{"formula": "(10-10)-oriented Rb2CdSnCl6 surface", "sg": "R-3, rhombohedral", "case": "film thickness 4.4 Å", "xc": "DFT-PBEsol", "conduction band minimum below the vacuum level [eV]": 2.53}
{"formula": "V3Mo2Ru", "sg": "Cmmm, orthorhombic", "xc": "DFT-PBEsol", "remark": "without LO-TO splitting", "top zone-centre optical mode [1/cm]": 328}
{"formula": "pyrite-type palladium diselenide", "case": "hafnium substitutional on palladium, 1 in every 8 substituted", "xc": "DFT-r2SCAN", "substitution energy [eV]": -1.70}
{"formula": "YScO3 (yttrium scandate)", "sg": "Imma, orthorhombic", "case": "barium substitutional on yttrium, 25% Ba-doped", "xc": "LMBJ", "cell spin magnetic moment [μB]": 1, "maximum atom-resolved spin moment [μB]": 0.744}
{"formula": "(10-11)-oriented V7Co6 surface", "sg": "R-3m, rhombohedral", "case": "film thickness 4.0 Å", "xc": "vdW-DF2", "density of states within about 0.2 eV of the Fermi energy [states/eV per atom]": 1.826}
{"formula": "InSbS", "sg": "Cm, monoclinic", "case": "2D form, 1 layer thick", "xc": "DFT (LDA)", "cleaving energy [J m⁻²]": 0.61}
{"formula": "TiRuGe", "sg": "Pnma, orthorhombic", "case": "arsenic substitutional on germanium, 1 in every 8 substituted", "xc": "DFT-HSE06", "density of states within about 0.4 eV of the Fermi energy [states/eV per atom]": 0.304}
{"formula": "Zr4NbN4", "sg": "I4/m, tetragonal", "xc": "PET-MAD-S 1.6 (machine-learned potential)", "G_VRH [GPa]": 119.9, "Young's modulus E in the Hill approximation [GPa]": 301.6, "elastic stiffness constant C11 [GPa]": 386.9, "elastic stiffness constant C12 [GPa]": 148.8, "elastic stiffness constant C13 [GPa]": 85.18, "elastic stiffness constant C33 [GPa]": 457.3}
{"formula": "Hf4Rh3Zn", "sg": "I4/mmm, tetragonal", "xc": "DFT-r2SCAN", "volume per atom [Å³/atom]": 17.6}
{"formula": "MgTe (magnesium telluride)", "sg": "R-3m, rhombohedral", "case": "2D form, 4-layer-thick film", "xc": "HSE06+D3", "theoretical direct gap Eg,dir [eV]": 3.247, "measured": "bulk MgTe (F-43m): band gap 3.6 eV"}
{"formula": "kapellasite (H6Cu3ZnO6Cl2)", "case": "neutral vacant hydrogen site, simulation box of 36 atoms", "xc": "DFT-HSE06", "remark": "doubtful", "theoretical widest gap in the density of states around EF [eV]": 1.395}
{"formula": "(11-20)-oriented BaMgAu2Al2 surface", "sg": "P-3m1, trigonal", "case": "film thickness 9.0 Å", "xc": "DFT-HSE06", "theoretical energy gap [eV]": 0.00}
{"formula": "Cr4Al", "case": "(110) surface slab, approximately 9 Å thick, {310} in cubic notation, with vanadium replacing the outermost chromium", "xc": "SOGGA", "work function φ [eV]": 3.78}
{"formula": "Ta3NbN5", "sg": "Cm", "xc": "DFT-r2SCAN", "average bond length from Ta to its 6 closest atoms [Å]": 2.152, "average bond length from Nb to its 6 closest atoms [Å]": 2.188}
{"formula": "MgRh2Zn2", "sg": "P4/mbm", "case": "(100) surface, 13.8 Å film", "xc": "DFT-PBEsol", "E_surf [J m⁻²]": 1.69}
{"formula": "Zr2MoGe6", "sg": "C222, orthorhombic", "xc": "DFT (LDA)", "density of states within about 0.2 eV of the Fermi energy [states/eV per atom]": 0.290}